According to MACE-MPA-0 (machine-learned potential), Ca$_{2}$LiO$_{6}$Re in No. 225 has a longitudinal speed of sound in a polycrystal of 5.519 km/s, a transverse speed of sound in a polycrystal of 2.867 km/s and an elastic Debye temperature of 421.4 K.
Experimentally, unstrained BaZrO3 (cubic perovskite, Pm-3m) has a highest zone-centre phonon of 516 cm⁻¹ (single crystal, infrared reflectivity with Kramers-Kronig analysis). According to LDA, cubic barium zirconium oxide (+1.6% uniaxial strain along [111]) (remark: without LO-TO splitting) has a highest zone-center phonon frequency of 522 cm-1.
At the LDA level, AsB$_{3}$O$_{6}$ in No. 5 (+2% uniaxial strain along [001]) shows a volume of 10.5 Å³/atom.
When MoSSe (Janus 2H-type monolayer, P3m1) is measured, the highest zone-centre phonon is 444 cm⁻¹ (monolayer, 10 K, Raman). According to LDA, MoSSe in No. 164 (-4.5% biaxial strain in the (0001) plane) (remark: without LO-TO splitting) has a highest zone-center phonon frequency of 461 cm-1.
At the PBE level, AlFeLa$_{2}$O$_{6}$ in No. 123 (at 1.5 GPa) shows a change in volume of -0.761 %.
In experiments on K2TeCl6 (Fm-3m) at ambient pressure, the volume is 28.96 Å³/atom (diffraction). According to PET-OMat-S (machine-learned potential), cubic K2TeCl6 in Fm-3m (at 4 GPa) has a volume of 25.7 Å³/atom.
Experiment gives unstrained WSe2 (P63/mmc) a highest zone-centre phonon of 310 cm⁻¹ (resonant Raman scattering). At the r2SCAN+D3(BJ)-ATM level, 2H-WSe2 in P63/mmc (-1.2% biaxial strain in the (0001) plane) (remark: without LO-TO splitting) shows a highest zone-center phonon frequency of 313 cm-1.
According to PBEsol, Fe$_{6}$Ge$_{6}$Sc in No. 191 (no spin) (remark: doubtful) has a density of states within about 0.4 eV of the Fermi level of 1.397 states/eV per atom.